Computed values

QSGW run on cotunnite hafnium oxide (Pnma) finished: computed E_g = 5.74 eV; vs measured: HfO2 (amorphous): band gap = 5.7 eV (electron energy loss spectroscopy)
r2SCAN run on GaSc2N3 (Cmcm), Cmcm order with 44% unlike pairs finished: computed E_g = 1.50 eV
HSE06 run on phosphorus pentoxide (P2O5) (C2/c) finished: computed E_g = 7.24 eV; vs measured: P2O5 (amorphous): optical gap = 8.6 eV (UV absorption edge)
LAK run on B2 ruthenium aluminide (Pm-3m), +4.5% shear strain between [001] and [110] finished: computed E_g = 0.00 eV; vs measured: unstrained RuAl (Pm-3m): band gap = 0 eV (metallic, no gap)
HISS run on Ir2CoNiSi2 (P3m1) finished: computed E_g = 0.00 eV
HSE06 run on Nb4CrMoB4 (P4/m), on the lattice of Nb4CrFeB4 finished: computed E_g = 0.00 eV
HSE06 run on Zr3PtNiAgAl3 (P-62m) finished: computed E_g = 0.00 eV
HSE06 run on HfCrN (P4/nmm), -1% uniaxial strain along [001] finished: computed E_g = 0.00 eV
evGW0@r2SCAN run on CaGe4O9 (C2), +1% biaxial strain in the (010) plane finished: computed E_g = 5.96 eV
HLE17 run on CaMgPH (R-3m), +2% biaxial strain in the (0001) plane, other dimensions held finished: computed E_g = 2.11 eV
sX-LDA run on CaY2O4 (Fd-3m) finished: computed E_g = 5.45 eV
HSE06 run on CdIn4Sb4S (R3m) finished: computed E_g = 0.25 eV
CAM-B3LYP run on KYFeCl6 (P312) (remark: doubtful: the run may have ended in a false, metastable or unconverged electronic or spin state) finished: computed E_g = 3.04 eV
HSE06 run on CaMgAg2Al2 (P-3m1) finished: computed E_g = 0.00 eV
N12-SX run on CuHg2GaS4 (I-42m) finished: computed E_g = 1.07 eV
r2SCAN run on Rb2MgMnF6 (Fm-3m), spins alternating (001) planes finished: computed E_g = 4.38 eV
evGW@r2SCAN run on Mg3ZnSe3Te (Pm) finished: computed E_g = 3.82 eV
LDA run on Ni5Au2Sb (I4/mmm) finished: computed E_g = 0.00 eV
PBEsol run on NiCuSn (I4mm), at 8 GPa finished: computed E_g = 0.00 eV
HSE06 run on CdO (R3m) finished: computed E_g = 1.06 eV; vs measured: CdO (Fm-3m): optical gap = 2.1 eV (mostly optical data, may exceed electronic gap)
HSE06 run on MgPd5Cd2 (I4/mmm), on the lattice of MgPd5Zn2 finished: computed E_g = 0.00 eV
HSE06 run on Sc5AgS8 (F-43m), -1% biaxial strain in the (111) plane finished: computed E_g = 2.40 eV
HSE06 run on CsCl-type thallium bromide (Pm-3m) finished: computed E_g = 2.69 eV; vs measured: band gap = 2.7 eV (CsCl type, approximate)
PBEsol run on ScPdCu3Ni (R3m), +1.5% biaxial strain in the (0001) plane, other dimensions held finished: computed E_g = 0.00 eV
r2SCAN+D3(BJ) run on Hf3ZrS7Se (P3m1) finished: computed E_g = 0.79 eV
WC run on TaMnPt2 (I4/mmm) finished: computed E_g = 0.00 eV
r2SCAN run on RhCu5 (Cmmm) finished: computed E_g = 0.00 eV
rSCAN run on YCu4Al2 (I4/mmm) finished: computed E_g = 0.00 eV
LDA run on NiAl2 (C2/m), +1.5% biaxial strain in the (100) plane, other dimensions held finished: computed E_g = 0.00 eV
PBEsol run on FeAlSn (I4mm), on the lattice of FeAlGe finished: computed E_g = 0.00 eV
mBEEF run on ZrNbGe (P4/nmm) finished: computed E_g = 0.00 eV
HSE06 run on Ti3Pt12Cu (P4/mmm), on the lattice of Mn3Pt12Cu finished: computed E_g = 0.00 eV